{"compound": "AgZn2(AsO4)2", "space_group": "P-1", "method": "r2SCAN meta-GGA", "heat of formation [eV per atom]": -1.30}
{"compound": "Ni3IrAs4S4", "space_group": "P1", "method": "OFR2", "heat of formation [eV per atom]": -0.44}
{"compound": "BaSi2 (barium disilicide)", "space_group": "Fd-3m", "method": "r²SCAN+rVV10", "heat of formation [eV per atom]": -0.04, "lab value": "BaSi2 (Pnma): formation enthalpy = -140 kJ/mol, or -0.484 eV/atom (powder, Knudsen effusion vapour pressures)"}
{"compound": "MgCd3Te4", "space_group": "P-43m", "method": "r²SCAN+rVV10", "heat of formation [eV per atom]": -0.65}
{"compound": "RbPd2As2", "space_group": "C2/m", "method": "r2SCAN meta-GGA", "heat of formation [eV per atom]": -0.54}
{"compound": "Hf4ZnC3Te", "space_group": "P21/m", "method": "r2SCAN meta-GGA", "heat of formation [eV per atom]": -0.89}
{"compound": "K2Nb6P3S6", "space_group": "Pmc21", "method": "r2SCAN meta-GGA", "heat of formation [eV per atom]": -1.33}
{"compound": "Cu6Ge5O14(SO4)", "space_group": "P1", "method": "r²SCAN+U", "heat of formation [eV per atom]": -1.33}
{"compound": "Sc2PtGe", "space_group": "P21/m", "method": "r2SCAN meta-GGA", "heat of formation [eV per atom]": -1.14}
{"compound": "FeTeS", "space_group": "Pmn21", "method": "r2SCAN meta-GGA", "heat of formation [eV per atom]": -0.20}
{"compound": "NiGa2", "space_group": "Im-3m", "method": "r2SCAN meta-GGA", "heat of formation [eV per atom]": -0.26}
{"compound": "CsMgScSe2S", "space_group": "P21/m", "method": "r²SCAN+rVV10", "heat of formation [eV per atom]": -1.77}
{"compound": "Ag2HgSnS4", "space_group": "I-4", "method": "r²SCAN+rVV10", "heat of formation [eV per atom]": -0.29}
{"compound": "Ni3Si8", "space_group": "P-3m1", "method": "r2SCAN meta-GGA", "heat of formation [eV per atom]": -0.24}
{"compound": "Cs2Sn2WN4", "space_group": "R-3", "method": "r²SCAN+rVV10", "heat of formation [eV per atom]": -0.36}
{"compound": "As15NF80", "space_group": "P-6m2", "method": "rev-vdW-DF2", "heat of formation [eV per atom]": -1.96}
{"compound": "Fe4GaB4", "space_group": "Immm", "method": "r2SCAN meta-GGA", "heat of formation [eV per atom]": -0.19}
{"compound": "La5AgS8", "space_group": "I-4", "method": "r²SCAN+rVV10", "heat of formation [eV per atom]": -2.27}
{"compound": "Ac2BeO4", "space_group": "P21/c", "method": "r2SCAN meta-GGA", "heat of formation [eV per atom]": -3.42}
{"compound": "TaPd3", "space_group": "Pmmn", "method": "r2SCAN meta-GGA", "heat of formation [eV per atom]": -0.47, "lab value": "TaPd3 (I4/mmm): formation enthalpy = -144.4 kJ/mol (direct synthesis calorimetry at 1473 K)"}
{"compound": "RbCuZnTe2", "space_group": "I-4m2", "method": "r2SCAN meta-GGA", "heat of formation [eV per atom]": -0.65}
{"compound": "PbY2S4", "space_group": "Cmcm", "method": "r2SCAN meta-GGA", "heat of formation [eV per atom]": -1.91}
{"compound": "LiWSbO6", "space_group": "P-421m", "method": "r2SCAN meta-GGA", "heat of formation [eV per atom]": -2.05}
{"compound": "Tb2FeSi2", "space_group": "C2/m", "method": "r2SCAN meta-GGA", "heat of formation [eV per atom]": -0.70}
{"compound": "Ti4WGe5Sb5", "space_group": "P4/nmm", "method": "r2SCAN meta-GGA", "heat of formation [eV per atom]": -0.31}
{"compound": "Pt2GaSi", "space_group": "Pmn21", "method": "r2SCAN meta-GGA", "heat of formation [eV per atom]": -0.74}
{"compound": "tetragonal PbVO3", "method": "r2SCAN meta-GGA", "heat of formation [eV per atom]": -2.14}
{"compound": "Ce3Ru2ZnN", "space_group": "Fd-3m", "method": "DFT (PBEsol)", "heat of formation [eV per atom]": -0.56}
{"compound": "CdZnSn2N4", "space_group": "I-4", "method": "r²SCAN+rVV10", "heat of formation [eV per atom]": -0.03}
{"compound": "CaYAlGeO6", "space_group": "Pc", "method": "HSE06 hybrid DFT", "heat of formation [eV per atom]": -2.89}
{"compound": "Au7Al4S10", "space_group": "Ibam", "method": "r2SCAN meta-GGA", "heat of formation [eV per atom]": -0.62}
{"compound": "Zr2GeSiSe2", "space_group": "P-4m2", "method": "r2SCAN meta-GGA", "heat of formation [eV per atom]": -1.19}